Formula; Theory; Volume [Å³/atom]; experiment
MnP-type palladium monosilicide; DFT-PBE; 15; volume = 14.65 Å³/atom (diffraction)